| formula | symmetry | system | experiment | theory | calculated band-gap energy [eV] |
|---|---|---|---|---|---|
| PbCaZr<sub>2</sub>O<sub>6</sub> | P4/mmm, No. 123 | - | - | PBE | 2.9 |
| Ge7C | P-43m | - | - | PBEsol | 0.0 |
| tin disulfide (SnS<sub>2</sub>) | - | 2D sheet | - | PBE | 1.6 |
| ZrTaCoSi<sub>2</sub> | I-4m2, No. 119 | - | - | PBE | 0.0 |
| ordered Mg<sub>0.75</sub>Zn<sub>0.25</sub>Se | Pm-3m, No. 221 | - | - | r2SCAN | 0.0 |
| Ti<sub>5</sub>VC<sub>6</sub> | C2/m, No. 12 | - | - | LDA | 0.0 |
| Ni2GeSi | Cm | - | - | LDA | 0.0 |
| BeCdZnTe3 | P3m1 | - | - | RPBE+D3 | 1.2 |
| GaAlBAs<sub>3</sub> | P3m1, No. 156 | - | - | HSE06@PBE | 0.8 |
| ordered PbZr<sub>0.5</sub>Ti<sub>0.5</sub>O<sub>3</sub> | Pmm2, No. 25 | -1% biaxial strain parallel to (001) | - | PBEsol | 2.3 |
| yttrium niobate (YNbO<sub>4</sub>) | P-4m2, No. 115 | P = 8 GPa | YNbO4 (C2/c) at ambient pressure: optical gap 4.4 eV (luminescence excitation spectrum) | LDA | 1.4 |
| HfGe<sub>2</sub>Si<sub>3</sub>N<sub>8</sub> | C2, No. 5 | - | - | HSE06@PBE | 3.3 |
| HfNiSi | F-43m | at 16 GPa | - | GW (G₀W₀@PBE) | 1.4 |
| ordered Ga<sub>0.5</sub>Al<sub>0.5</sub>As<sub>0.5</sub>P<sub>0.5</sub> | Cm, No. 8 | [100] axis strained uniaxially by +3% | - | HSE06@PBE | 2.0 |
| Mg4VN4 | P-43m | +2.4% biaxial strain in the (001) plane | - | LDA | 0.0 |
| GeSn2N4 | Pm | - | - | PBEsol | 0.5 |
| NaSbBr<sub>4</sub> | - | 2D sheet | - | HSE06 | 2.7 |
| PdNiGeSi | Pmm2, No. 25 | - | - | PBE | 0.0 |
| Cd<sub>3</sub>Zn<sub>3</sub>S<sub>5</sub>Te | P3m1, No. 156 | - | - | HSE06@PBE | 1.0 |
| InBiSTe2 | - | sheet | - | LDA | 0.5 |
| SrPbNb<sub>2</sub>O<sub>6</sub> | P4/mmm, No. 123 | [001] axis strained uniaxially by -2% | - | PBEsol | 0.0 |
| K3Sb | P63/mmc | at 3 GPa | K3Sb (hexagonal, Na3As type, P63/mmc): band gap 1.1 eV (n-type) | GW (G₀W₀@PBEsol) | 1.1 |
| YScCl<sub>6</sub> | R3, No. 146 | - | - | PBE+D3(BJ) | 3.9 |
| bulk Janus 3R-MoSSe | - | - | MoSSe (Janus 1H monolayer, P3m1): optical gap 1.75 eV (monolayer, 77 K, photoluminescence) | GW (G₀W₀@PBEsol) | 1.0 |
| ordered TaPtS<sub>0.5</sub>Se<sub>3.5</sub> | Pm, No. 6 | - | - | LDA | 0.0 |
| ordered GaSb<sub>0.25</sub>As<sub>0.5</sub>P<sub>0.25</sub> | P-42m, No. 111 | +2% biaxial strain parallel to (001) | - | PBEsol | 0.0 |
| HfZrVN<sub>3</sub> | P-3m1, No. 164 | ordered P-3m1 structure with 33% unlike-atom pairs | - | PBEsol | 0.0 |
| Pb4Sn3Te7 | C2/m | - | - | HSE06@PBE | 0.6 |
| spinel cadmium chromite | Fd-3m, No. 227 | - | - | HSEsol | 3.6 |
| Cs2LiLuCl6 | Fm-3m | at 1.5 GPa | - | HSE03 | 6.4 |
| Mo2S3Te | P3m1 | - | - | GW (G₀W₀@LDA) | 0.8 |
| InGaAlP<sub>3</sub> | Imm2, No. 44 | +2% biaxial strain parallel to (001) | - | PBE | 1.2 |